DFT results

| Compound | Symmetry | System | Theory | Remark | Result | lab value |
|---|---|---|---|---|---|---|
| cadmium chloride (CdCl2) | R-3m | - | PET-MAD-S 1.6+D3(BJ) (machine-learned potential) | - | volume per atom 24.7 Å³/atom | volume = 24.94 Å³/atom (diffraction) |
| TiTaRhAl | P4mm | - | DFT (PBEsol) | - | bulk modulus 169 GPa | - |
| WGe | P-6m2 | - | DFT (PBEsol) | - | resistivity ρ at 300 K 13.1 uOhm cm | - |
| stishovite (SiO2) | P42/mnm | -2.4% uniaxial strain along [110] | DFT (PBEsol) | without LO-TO splitting | top zone-centre optical mode 959 1/cm | unstrained SiO2 (P42/mnm): highest zone-centre phonon = 966.2 cm⁻¹ (Raman) |
| AgAl3 | P-6m2 | - | DFT-LDA | - | volume per atom 15.9 Å³/atom | - |
| rock-salt HfC | Fm-3m | - | DFT (PBEsol) | - | VRH Poisson's ratio 0.198; polycrystalline P-wave velocity 6.287 km s⁻¹; transverse sound velocity v_t of the polycrystalline aggregate 3.856 km s⁻¹; θ_D from the mean sound velocity 549.9 K | Poisson's ratio = 0.166 (ceramic), Debye temperature = 461 K (NaCl type, 298 K, diffraction, X-ray Debye-Waller factors) |
| ordered Al0.75Ga0.25P | P-43m | - | GFN1-xTB (tight binding) | - | ΔH_mix relative to GaP (F-43m) and AlP (F-43m) -35.15 meV atom⁻¹ | - |
| ordered Mg0.75Zn0.25O | Pm-3m | - | PET-MAD-S 1.6+D3(BJ) (machine-learned potential) | - | mean phonon thermal conductivity κ_ph at a temperature of 300 K 23.46 W/(m·K); isotropic average of the lattice thermal conductivity tensor at 300 K in the absence of isotopic disorder 24.64 W/(m·K) | - |
| rutile MgF2 | P42/mnm | -2% uniaxial strain along [001] | PET-MAD-S 1.6 (machine-learned potential) | - | mean phonon thermal conductivity κ_ph at a temperature of 300 K 24.21 W/(m·K); κ_L perpendicular to c at 300 K 19.49 W/(m·K); phonon thermal conductivity along the c-axis at 300 K 33.64 W/(m·K); isotropic average of the lattice thermal conductivity tensor at 300 K in the absence of isotopic disorder 24.60 W/(m·K) | unstrained MgF2 (P42/mnm): thermal conductivity = 14.6 W/(m K) (Kodak Irtran 1), thermal conductivity = 21 W/(m K) (single crystal, in the basal plane), thermal conductivity = 0.21 W/(cm K) (single crystal, along c, at 273 or 293 K) |
| face-centered cubic palladium | - | at 2 gigapascals | DFT (PBEsol) | - | bulk modulus 214 GPa | Pd (fcc, Fm-3m) at ambient pressure: bulk modulus = 181 GPa (298 K) |
| TaSi2C3 | I-4m2 | - | PET-OMAD-S (machine-learned potential) | - | bulk modulus 207 GPa | - |
| 2H-SnS2 | P-3m1 | +1% biaxial strain in the (0001) plane | PBEsol+D3(BJ) | - | direction-averaged hole mass m_h (harmonic mean) 0.391 m₀ | - |